Simulation summary

| Crystal | Symmetry | Case | Method | Remark | Average volume per atom [Å3/atom] | measured |
|---|---|---|---|---|---|---|
| LaY2In3Se6 | C2/m | C2/m order with 67% unlike pairs | DFT (r2SCAN) | - | 29.7 | - |
| FeMoTa<sub>2</sub> | Fm-3m, no. 225 | - | MACE-MPA-0 (machine-learned potential) | - | 15.7 | - |
| Ta2NbRe4 | C2/m | - | DFT (r2SCAN) | - | 16.0 | - |
| AlCsTe<sub>2</sub> | Immm, no. 71 | P = 8 GPa | MACE-MPA-0 (machine-learned potential) | - | 31.4 | - |
| Lu<sub>2</sub>OS<sub>2</sub> | P2<sub>1</sub>/c, no. 14 | - | DFT (PBEsol) | - | 17.7 | - |
| NiHf<sub>2</sub>Si<sub>2</sub> | C2/m, no. 12 | biaxially strained by +1.2% in the (001) plane | HSE12s | - | 15.7 | - |
| V<sub>2</sub>CAs<sub>2</sub> | R-3m, no. 166 | - | rev-vdW-DF2 | - | 14.8 | - |
| Al<sub>4</sub>NiCoIr<sub>2</sub> | P4mm, no. 99 | - | DFT (PBEsol) | - | 12.5 | - |
| MgPd4O8 | R-3m | - | hybrid DFT (HSE06) | - | 12.4 | - |
| Zn<sub>2</sub>Ir<sub>4</sub>TiHf | I4mm, no. 107 | - | PET-OMat-S (machine-learned potential) | - | 15.1 | - |
| CsLiSe | Cmcm | - | PET-MAD-S 1.6+D3(BJ) (machine-learned potential) | - | 37.9 | - |
| Zn<sub>2</sub>KCsAs<sub>2</sub> | P-3m1, no. 164 | - | B1WC | - | 27.8 | - |
| InSbTe<sub>2</sub> | C2/m, no. 12 | P = 2 GPa | MS-PBEl | - | 35.0 | - |
| Ta3Ag | Pm-3n | - | DFT (PBEsol) | - | 17.4 | - |
| InHg<sub>2</sub>AgSe<sub>4</sub> | P1, no. 1 | - | DFT (r2SCAN) | - | 28.9 | - |
| MgCaSrPAs | Cmc2<sub>1</sub>, no. 36 | biaxially strained by +2.4% in the (100) plane | PET-OMAD-S+D3(BJ) (machine-learned potential) | - | 24.7 | - |
| Sb<sub>3</sub>S<sub>2</sub> | I4/mmm, no. 139 | - | DFT (LDA) | - | 22.9 | - |
| NbSn2Te3SSe2 | Cm | - | optB88-vdW | - | 29.3 | - |
| layered perovskite VSr<sub>2</sub>O<sub>4</sub> | - | - | DFT (PBEsol) | - | 12.9 | volume = 13.22 Å³/atom (diffraction) |
| Co<sub>2</sub>IrRu<sub>3</sub>Ti<sub>2</sub> | Pmm2, no. 25 | - | SevenNet-0 (machine-learned potential) | doubtful: it relaxed to a cell whose proportions differ from the given one's by over 8% | 13.5 | - |
| GaPt<sub>6</sub>Pd<sub>2</sub> | Imm2, no. 44 | - | hybrid DFT (HSE06) | - | 14.9 | - |
| Ti<sub>2</sub>ZnO<sub>4</sub> | Cmcm, no. 63 | - | DFT (PBEsol) | - | 9.7 | - |
| InVHf<sub>2</sub> | P4/mmm, no. 123 | biaxially strained by +1% in the (001) plane | MACE-MPA-0 (machine-learned potential) | - | 20.0 | - |
| U<sub>3</sub>Si<sub>2</sub>C<sub>2</sub> | I4/mmm, no. 139 | - | DFT (PBEsol) | - | 15.3 | - |
| Cd<sub>2</sub>SeTe | Pmn2<sub>1</sub>, no. 31 | - | bond-order (force field) | - | 30.6 | - |
| Al<sub>4</sub>GaPAs<sub>4</sub> | Imm2, no. 44 | - | DFT (r2SCAN) | - | 22.3 | - |
| γ-TiAl | P4/mmm | - | EAM (force field) | - | 17.4 | - |
| Zn2Hg2SSe3 | P3m1 | +1.6% biaxial strain in the (0001) plane | PBEsol+U | - | 24.8 | - |
| Fe<sub>3</sub>Ta<sub>2</sub>Zr | P4/mmm, no. 123 | - | OFR2 | - | 14.5 | - |
| Hg<sub>4</sub>BeSe<sub>3</sub>Te<sub>2</sub> | Imm2, no. 44 | - | SevenNet-l3i5 (machine-learned potential) | - | 30.1 | - |
| HfN | P63/mmc | -2.25% uniaxial strain along [0001] | r2SCAN+rVV10 | - | 11.4 | unstrained HfN (Fm-3m): volume = 11.53 Å³/atom (diffraction) |
| MoPb<sub>3</sub>O<sub>6</sub> | C2/m, no. 12 | biaxially strained by -3% in the (001) plane | DFT (r2SCAN) | - | 15.1 | - |